First-principles data

Task: estimate the r2SCAN result for a neutral Ti vacancy in TiMoN2 [Pmm2] (32-atom cell).
Answer: electronic density of states near the Fermi level (within about 0.4 eV) 0.244 states/eV per atom

Q: What does HSEsol give for a (11-20)-oriented surface of rhombohedral germanium telluride (10.6-Å-thick slab)?
A: The electron affinity (EA) is 4.3 eV.
Experiment gives GeTe (R3m) an electron affinity of 4.2 eV (2e+20 carriers per cm³, from Al-Al2O3-GeTe junction, tunnelling).

Task: estimate the LDA result for a neutral vacancy on the calcium sublattice in AgCa [Cmcm] (simulation box of 24 atoms).
Answer: electronic density of states near the Fermi level (within about 0.4 eV) 0.523 states/eV per atom

Task: estimate the B3LYP+D3(BJ) result for neutral antisite indium on the scandium sublattice (site 2 of 2) in In2Sc3N5 [Immm] (simulation box of 30 atoms).
Answer: calculated widest band gap in the vicinity of the Fermi level 2.933 eV and calculated energy separation between the highest filled and lowest empty states 2.933 eV

Task: estimate the SevenNet-0 (machine-learned potential) result for CrPdSb2 [P-3m1].
Answer: mean atomic volume 21 Å3/atom

Task: estimate the PBE result for a slab cut parallel to the (11-20) plane of Ga2La (thickness ≈ 8 Å, Ge substituted for the outermost Ga).
Answer: work function φ 3.7 eV

Task: estimate the r2SCAN result for CuAg2Ir7Co2 [Pm].
Answer: magnetic moment per atom 0.4 μB/atom

Task: estimate the PBEsol result for Ti4Hf2SiGeO16 [I222] (remark: doubtful).
Answer: electron effective mass 0.88 mₑ

Task: estimate the HSE06 result for the (010) surface of LuTaO4 [Pc] (5.0 Å film).
Answer: electron affinity (EA) 2.9 eV

Task: estimate the PBEsol result for a neutral vacancy on the zinc sublattice (site 3 of 5) in Zn5CdS6 [P3m1] (simulation box of 36 atoms).
Answer: avg. 1NN radial relaxation around the defect (+ outward, − inward) -0.092 Å and largest displacement of a host atom 0.283 Å

Q: What does HSE06 give for a (11-20)-oriented surface of ScInO3 [R3c] (5.5-Å-thick slab)?
A: The calculated band gap is 3.3 eV.

Task: estimate the HSE06@PBE result for a freestanding sheet of In2SeS [R3m] (1 layer thick) (remark: doubtful).
Answer: ionization energy 6.8 eV

Task: estimate the PBEsol result for transjordanite (dinickel phosphide).
Answer: unit cell dimension a 5.802 Å, lattice parameter c 3.324 Å, density 7.627 g/cc, mean nearest-neighbor separation 2.235 Å and mean interatomic distance between phosphorus and its 9 nearest neighbouring atoms 2.321 Å
In experiments on it, a = 5.85, c = 3.37 Å (Fe2P type) and the density is 7.2 g/cm³ (pycnometry).

Task: estimate the PBE+D3(BJ) result for FeS (iron(II) sulfide) [P4/nmm].
Answer: electronic density of states near the Fermi level (within about 0.2 eV) 0.522 states/eV per atom and mean magnitude of the group velocity on the Fermi surface 3.109 10⁵ m/s

Task: estimate the PBEsol result for neutral antisite silicon on the magnesium sublattice in ringwoodite (magnesium orthosilicate) (simulation box of 28 atoms).
Answer: avg. 1NN radial relaxation around the defect (+ outward, − inward) 0.082 Å and largest displacement of a host atom 0.315 Å

Q: What does PBE give for a (001)-oriented surface of B20 nickel monosilicide [P2_13] (8.9-Å-thick slab) (remark: doubtful: it includes the strain energy of another functional's geometry)?
A: The surface energy γ is 0.7 J/m².

Q: What does r2SCAN+rVV10 give for TiOBr (titanium oxybromide) [Pmmn]?
A: The electronic density of states near the Fermi level (within about 0.2 eV) is 0.537 states/eV per atom.

Task: estimate the LDA result for a (001)-oriented surface of rock salt zirconium nitride [Fm-3m] (4.6-Å-thick slab) (remark: doubtful: it includes the strain energy of another functional's geometry).
Answer: surface energy γ 2.0 J/m²

Q: What does PBEsol give for a gallium dopant on a silicon site (site 6 of 7) in GeSi7C8 [P3m1] (14.3% Ga doping) (remark: doubtful)?
A: The total magnetic moment per cell is 0.137 μ_B and the highest spin magnetic moment among all atomic sites is 0.033 μ_B.

Q: What does PET-OMAD-S (machine-learned potential) give for the (010) surface of Ta2NbCN2 [Amm2] (4.6 Å film)?
A: The surface energy γ is 3.1 J/m².

Q: What does PBE give for a carbon dopant on a nitrogen site (site 2 of 4) in alpha-germanium nitride (1 of 16 replaced)?
A: The unit cell dimension a is 8.402 Å, the lattice parameter c is 5.979 Å, the average distance from the dopant site to its 3 nearest neighbors is 1.924 Å and the atomic volume change ΔΩ/Ω_0 is 0.978 %.

Q: What does PBEsol give for ZnCd2MgO4 [Pmmm]?
A: The calculated band gap is 0.0 eV.

Q: What does PBE give for a (10-10)-oriented surface of hexagonal antiperovskite Ba3NBi (6.7-Å-thick slab)?
A: The electron affinity (EA) is 2.7 eV.

Q: What does PBEsol give for L12 InAg3?
A: The electronic density of states near the Fermi level (within about 0.4 eV) is 0.313 states/eV per atom.

Task: estimate the PBE result for AgO [P21/c] (remark: doubtful: it relaxed to a cell whose proportions differ from the given one's by over 8%).
Answer: mean atomic volume 14 Å3/atom
In the lab, it shows a volume of 13.25 Å³/atom (diffraction).

Task: estimate the LDA result for a (110)-oriented surface of TaRhO4 [I4_1md] (9.5-Å-thick slab).
Answer: ionization energy 6.7 eV

Q: What does RPBE give for a (100)-oriented surface of Sn2SSe [Pmn2_1] (4.1-Å-thick slab)?
A: The electron affinity (EA) is 3.8 eV.

Q: What does r2SCAN give for Hg3SeTe2 [I-4m2]?
A: The unit cell dimension a is 4.561 Å and the lattice parameter c is 19.36 Å.

Task: estimate the MACE-MPA-0+D3(BJ) (machine-learned potential) result for a neutral N vacancy (next to 3 Ga and 3 Sc) in Sc2GaN3 [P-3m1] (under -0.5% of biaxial strain in the (0001) plane ({111} on the underlying cubic axes), 24-atom cell, from the pure elements).
Answer: ΔE_f 3.0 eV

Task: estimate the PET-MAD-S 1.6 (machine-learned potential) result for Hg3CdTe4 [P-43m].
Answer: arithmetic mean of the Voigt and Reuss shear moduli 9.06 GPa, Young's modulus (Voigt–Reuss–Hill average) 25.20 GPa, energy relative to the composition-weighted average of CdTe and HgTe in their F-43m forms 0.323 meV atom⁻¹, Poisson's ratio (Hill) 0.391, longitudinal sound velocity v_l (polycrystalline) 2.653 km/s and isotropic aggregate V_S 1.125 km/s

Task: estimate the PBE result for a neutral Al vacancy (site 3 of 4) in kyanite (Al2SiO5) [P-1] (32-atom cell).
Answer: total magnetic moment per cell 3 μ_B and highest spin magnetic moment among all atomic sites 0.425 μ_B

Q: What does PBEsol give for the (110) surface of CoCuAl [F-43m] (5.9 Å film) (remark: doubtful: it includes the strain energy of another functional's geometry)?
A: The surface energy γ is 1.7 J/m².